| crystal | symmetry | case | functional | remark | result | lab value |
|---|---|---|---|---|---|---|
| TlCdSbS | R3m | - | MACE-MPA-0 (machine-learned potential) | without LO-TO splitting | highest zone-center phonon frequency 207 cm⁻¹ | - |
| Sn2ZrS2Se4 | Cm | - | rev-vdW-DF2 | - | formation energy -0.71 eV per atom | - |
| ordered Sr3Al0.5Ga0.5O | P4/mmm | P4/mmm order with 33% unlike pairs | PET-OMat-S (machine-learned potential) | - | energy relative to the Fm-3m order 0.055 meV/atom | - |
| WPbSSe3 | Pm | - | LDA | - | density of states within about 0.2 eV of the Fermi level 0.272 states/eV per atom | - |
| Al3Mo2 | I4/mmm | -1.2% biaxial strain in the (001) plane | r2SCAN | - | lattice constant a 3.287 Å; lattice constant c 13.94 Å; density 6.019 g/cm³; mean distance to the nearest neighbour 2.650 Å; shortest distance from Al to its first shell of neighbours 2.656 Å; longest distance from Al to its first shell of neighbours 2.957 Å | - |
| HgCdMg4Se6 | P1 | - | WC | doubtful: it includes the strain energy of another functional's geometry | formation energy -0.95 eV per atom | - |
| ZnBaO2 | P4/nmm | - | PBEsol | - | median energy of the optical transitions 7.662 eV | - |
| SiO2 | P1 | +2% uniaxial strain along [100], other dimensions held | HSE06 | - | computed band gap 7.50 eV | unstrained SiO2 (phase not stated): band gap 9.0 eV (300 K) |
| BN | Fmm2 | +1.5% shear strain between [100] and [010] | LDA | - | hole mass (harmonic mean over directions) 0.894 m_e; energy relative to the unstrained cell 0.087 meV/atom; shear stress 0.215 GPa | - |
| Al2In2NAs3 | Pmm2 | - | PBEsol | - | volume 21.5 Å³ per atom | - |
| Nb2O5 | Pmma | +2% biaxial strain in the (001) plane | r2SCAN | - | volume 12.8 Å³ per atom | unstrained Nb2O5 (C2/c): volume 11.91 Å³/atom (diffraction) |
| NbScO4 | P-4m2 | - | WC | - | hole mass (harmonic mean over directions) 1.296 m_e | - |
| LaCu2Ga | R-3m | - | mBEEF | - | density of states within about 0.2 eV of the Fermi level 0.700 states/eV per atom; mean Fermi velocity 4.128 10⁵ m/s; energy relative to the P63/mmc structure -2.90 meV/atom | - |
| CuGeOS | P4/nmm | - | HSE06 | - | computed band gap 0.00 eV | - |
| Mg3ZnSTe3 | R3m | - | PBEsol | - | transverse speed of sound in a polycrystal 1.979 km/s; elastic Debye temperature 215.1 K | - |
| PtAgTlF6 | P312 | - | r2SCAN | - | mean electron effective mass 1.53 electron masses | - |
| Os4O5 | Cmcm | - | PBEsol | - | lowest optical phonon at the zone centre (negative if imaginary) 30.11 cm⁻¹ | - |
| AlB2-type CrB2 | - | - | PBEsol | - | density of states within about 0.2 eV of the Fermi level 0.870 states/eV per atom; mean Fermi velocity 2.685 10⁵ m/s; spin polarisation near the Fermi level 56.43 %; shear modulus (Hill average) 142.6 GPa; Young's modulus (Hill average) 362.0 GPa; elastic constant C11 595.3 GPa | shear modulus 175 GPa (single crystal, 300 K, rectangular parallelepiped resonance), Young's modulus 540 GPa, C11 583.7 GPa (single crystal, 300 K, rectangular parallelepiped resonance) |
| CaZrN2 | P4/nmm | - | HSE06 | - | onset of strong absorption (10 per μm) 3.974 eV; reflectance at 589 nm 18.32 %; refractive index at 589 nm 2.497; extinction coefficient at 589 nm 0.000; refractive index at 193 nm 2.351; extinction coefficient at 193 nm 1.298 | - |
| Pt3Sn | Fm-3m | - | PET-MAD-S 1.6 (machine-learned potential) | doubtful: the cell is unstable against strain in DFT | elastic constant C11 133.4 GPa; elastic constant C12 210.1 GPa; elastic constant C44 62.46 GPa | - |
| BiY3O6 | R-3 | - | vdW-DF2 | - | formation energy -3.31 eV per atom | - |
| Al2Ru | I4/mmm | +1.5% biaxial strain in the (100) plane | PBEsol | - | volume 13.9 Å³ per atom | - |
| HgCu2SiO4 | Pmn21 | -2.25% uniaxial strain along [010] | HSE06 | - | computed smallest direct gap 0.246 eV | - |
| WMg3N4 | C2/m | -0.5% biaxial strain in the (001) plane | mTASK | - | mean electron effective mass 1.31 electron masses | - |